HSE predicts that ordered CdGeAs1.5P0.5 (No. 5) has a cell volume per atom of 24.6 Å^3/atom.
MACE-MPA-0 (machine-learned potential) predicts that Hf3TiCN2 (I4mm) has a cell volume per atom of 12.9 Å^3/atom.
PET-OMAD-S (machine-learned potential) gives Sc7In (Fm-3m) a cell volume per atom of 23.0 Å^3/atom.
r2SCAN+D3(BJ)-ATM predicts that InB3Sb2As2 (No. 38) (under biaxial strain of -3% in the (001) plane) has a cell volume per atom of 18.5 Å^3/atom.
GGA-PBEsol predicts that Ti2MoIr (Fm-3m) has a cell volume per atom of 14.7 Å^3/atom.
HSE06+D3(BJ) gives Hf2TaSe3Te3 (No. 156) a cell volume per atom of 24.4 Å^3/atom.
r²SCAN gives Mg2HgZn3Se6 (P3m1) a cell volume per atom of 25.0 Å^3/atom.
DFT-LDA predicts that KTlTeSe4 (Cm) has a cell volume per atom of 27.5 Å^3/atom.
PET-OMat-S (machine-learned potential) gives Ba (Im-3m) (+1.5% biaxial strain in the (001) plane) a cell volume per atom of 64.4 Å^3/atom. When unstrained Ba (Im-3m) is measured, the volume is 63.44 Å³/atom (300 K, diffraction).
PET-OMAD-S+D3(BJ) (machine-learned potential) predicts that HgSb2Se2Cl2 (No. 12) (under biaxial strain of +2.4% in the (001) plane) has a cell volume per atom of 25.6 Å^3/atom.
PET-MAD-S 1.6 (machine-learned potential) predicts that calcite calcium carbonate (under biaxial strain of +2.25% in the (10-10) plane) has a cell volume per atom of 12.6 Å^3/atom. When unstrained CaCO3 (R-3c) is measured, the volume is 12.27 Å³/atom (diffraction).
r²SCAN gives Hf2WCu (No. 123) a cell volume per atom of 17.6 Å^3/atom.